Calculated properties

Bi3SbTe6 [R3m], (0001) in-plane biaxial strain of -0.8%
functional: PBE+D3(BJ)
remark: doubtful: the gap is so narrow that the bands may be inverted
conduction-band effective mass: 0.08 m_0

antifluorite Li2Te [Fm-3m], +0.75% uniaxial strain along [001]
functional: PBEsol+D3(BJ)
remark: without LO-TO splitting
top zone-centre optical mode: 351 cm^-1

Gd-Co-Sn compound Gd10CoSn3 [P63/mmc]
functional: PBE+U
volume per atom: 29.6 Å³ per atom

Mg-Ni-In compound Mg8Ni3In [P-3c1]
functional: DFT (PBE)
max. atomic spin moment m_s: 0.000 μ_B

Lu-In compound LuIn3 [Pm-3m]
functional: PW91
density of states within about 0.2 eV of the Fermi energy: 0.408 states/eV per atom
modulus of rigidity (Hill average): 21.80 GPa
polycrystalline Young's modulus (Hill): 57.73 GPa
second-order elastic constant C11: 82.51 GPa
second-order elastic constant C12: 40.83 GPa
second-order elastic constant C44: 22.46 GPa

GeSi3V2 [C2]
functional: PET-OMat-S (machine-learned potential)
modulus of rigidity (Hill average): 122.2 GPa
polycrystalline Young's modulus (Hill): 293.3 GPa
Poisson's ratio (Hill): 0.200
v_L (polycrystal): 7.780 km s⁻¹
polycrystalline transverse sound velocity: 4.766 km s⁻¹
Debye temperature Θ_D from the average sound velocity: 661.0 K

In2GaP2Sb [P3m1]
functional: DFT (r2SCAN)
computed min. direct gap: 0.415 eV

Ag2Ga2Se3Te [P3m1]
functional: rev-vdW-DF2
volume per atom: 26.9 Å³ per atom

SeTeTi, two-dimensional (2D) nanosheet, in the MoSeTe lattice
functional: DFT (PBEsol)
nearest-neighbor distance averaged over all atoms: 2.587 Å
thickness t measured between outermost atomic centres: 3.527 Å
mean Ti-site bond distance (CN = 6): 2.635 Å

ZrSi2O6 [C2], -2% uniaxial strain along [100]
functional: RPBE
volume per atom: 16.2 Å³ per atom

CuAlSiSe4 [I-4], -1.5% biaxial strain in the (001) plane
functional: DFT-LDA
E_strained − E_unstrained: 2.534 meV/atom
average of the two in-plane principal stresses (tension taken as positive): -1.282 GPa

FeSi-type cobalt monogermanide
functional: hybrid DFT (HSE06)
computed energy gap: 0.00 eV
observed: band gap 0 eV (metallic, no gap)

MnFeNi [Imm2], +1.2% biaxial strain in the (001) plane
functional: MEAM (force field)
E_strained − E_unstrained: 2.627 meV/atom
average of the two in-plane principal stresses (tension taken as positive): 2.964 GPa

GeIn2O7Si [Cm]
functional: SevenNet-l3i5 (machine-learned potential)
modulus of rigidity (Hill average): 50.49 GPa
polycrystalline Young's modulus (Hill): 134.4 GPa

6H-Ba4O9Ta2 [P63/m], (0001) in-plane biaxial strain of -2.4%
functional: PET-OMAD-S (machine-learned potential)
volume per atom: 17.1 Å³ per atom
observed: unstrained Ba4O9Ta2 (P63/m): volume 17.83 Å³/atom (diffraction)

GdCoAgB2 [I-4m2], at 16 GPa
functional: DFT (PBEsol)
volume per atom: 11.5 Å³ per atom